Simulation summary

rock-salt barium monoselenide (Fm-3m), uniaxial strain ε = -3% along [111] | rev-vdW-DF2 | volume: 36.7 Å³/atom; vs observed: unstrained BaSe (Fm-3m): volume = 35.94 Å³/atom (diffraction)
3C-carborundum (F-43m), under 5 GPa | GFN1-xTB (tight binding) | volume: 11.0 Å³/atom; vs observed: SiC (F-43m) at ambient pressure: volume = 10.35 Å³/atom (diffraction)
YZnPb (F-43m) | PET-OMAD-S (machine-learned potential) | volume: 24.6 Å³/atom
KTlO2 (R-3m) | PET-OMAD-S (machine-learned potential) | volume: 15.6 Å³/atom
anatase (titanium(IV) oxide), under biaxial strain of -1% in the (001) plane | DFT-PBEsol | volume: 11.3 Å³/atom; vs observed: unstrained TiO2 (I41/amd): volume = 11.36 Å³/atom (diffraction)
HgInO2 (P6_3/mmc) | DFT-PBE | volume: 16.6 Å³/atom
rock-salt magnesium selenide (Fm-3m) | DFT-PBE | volume: 20.9 Å³/atom
cubic dirubidium telluride | PBEsol+D3 | volume: 48.6 Å³/atom
zinc-blende cadmium(II) selenide (F-43m), under biaxial strain of +0.8% in the (001) plane | Stillinger-Weber (force field) | volume: 27.9 Å³/atom; vs observed: unstrained CdSe (P63mc): volume = 28.05 Å³/atom (diffraction)
Ti2AlN (P63/mmc) | WC | volume: 12.9 Å³/atom
TiCd (P4/nmm), under biaxial strain of +1% in the (001) plane | DFT-PBEsol | volume: 18.4 Å³/atom; vs observed: unstrained TiCd (P4/nmm): volume = 18.88 Å³/atom (diffraction)
zinc-blende ZnTe, under biaxial strain of +1.6% in the (001) plane | DFT-r2SCAN | volume: 29.0 Å³/atom; vs observed: unstrained ZnTe (F-43m): volume = 28.08 Å³/atom (diffraction)
cubic Laves phase Al2La (Fd-3m) | PET-OMAD-S (machine-learned potential) | volume: 21.6 Å³/atom
InI (Cmcm) | DFT-PBEsol | volume: 34.6 Å³/atom; vs observed: volume = 37.35 Å³/atom (diffraction)
altaite (lead monotelluride), under biaxial strain of +2.25% in the (001) plane | DFT-PBE | volume: 36.7 Å³/atom; vs observed: unstrained PbTe (Fm-3m): volume = 33.73 Å³/atom (diffraction)
Sc2GaN3 (I4/mmm) | DFT-PBEsol | volume: 10.7 Å³/atom
NbMo3 (Cmmm) | PET-OMAD-S (machine-learned potential) | volume: 15.8 Å³/atom
zinc-blende cadmium monosulfide (F-43m), uniaxial strain ε = +3.6% along [111] | PET-OMat-S+D3(BJ) (machine-learned potential) | volume: 25.5 Å³/atom; vs observed: unstrained CdS (F-43m): volume = 24.81 Å³/atom (diffraction)
WC-type zirconium monosulfide (P-6m2) | GFN1-xTB (tight binding) | volume: 19.9 Å³/atom; vs observed: ZrS (P4/nmm): volume = 19.88 Å³/atom (diffraction)
B3 aluminium arsenide | DFT-PBEsol | volume: 22.9 Å³/atom; vs observed: volume = 22.67 Å³/atom (diffraction)
AgCuAl2 (Fm-3m) | DFT-PBEsol | volume: 14.6 Å³/atom
TiCl2 (Fm-3m) | PET-OMat-S (machine-learned potential) | volume: 20.4 Å³/atom
rock-salt RbH (Fm-3m) | DFT-PBEsol | volume: 26.0 Å³/atom; vs observed: volume = 27.50 Å³/atom (diffraction)
YTiGa (P4/nmm) | PET-OMat-S (machine-learned potential) | volume: 21.8 Å³/atom
cubic barium difluoride (Fm-3m), under 2 GPa | DFT-PBEsol | volume: 18.6 Å³/atom; vs observed: BaF2 (Fm-3m) at ambient pressure: volume = 19.86 Å³/atom (diffraction)
Nb3WAl2C2 (P3m1) | DFT-r2SCAN | volume: 14.2 Å³/atom
Li (elemental lithium) (Im-3m), under biaxial strain of -0.8% in the (001) plane | rev-vdW-DF2 | volume: 20.4 Å³/atom; vs observed: unstrained Li (Im-3m): volume = 21.05 Å³/atom (20 K, diffraction)
theta-TaN (P-6m2), at 6 GPa | DFT-r2SCAN | volume: 10.6 Å³/atom; vs observed: TaN (P-6m2) at ambient pressure: volume = 10.78 Å³/atom (diffraction)
cubic SrF2 (Fm-3m) | PET-OMAD-S (machine-learned potential) | volume: 15.9 Å³/atom; vs observed: volume = 16.26 Å³/atom (diffraction)
ZnBr2 (zinc(II) bromide) (R-3m) | r2SCAN+D3(BJ) | volume: 24.9 Å³/atom; vs observed: ZnBr2 (I41/acd): volume = 29.42 Å³/atom (diffraction)
NiAl (P-6m2) | DFT-r2SCAN | volume: 12.2 Å³/atom; vs observed: NiAl (Pm-3m): volume = 11.96 Å³/atom (diffraction)
Al2NP (R3m), -2.4% biaxial strain in the (0001) plane | DFT (LDA) | volume: 14.2 Å³/atom